Cs2AgI3 (Pnma): theory against experiment

Volume: lab: 45.63 Å³/atom (diffraction) | calculated: r²SCAN+rVV10 45.17 Å³/atom; HSEsol 45.09 Å³/atom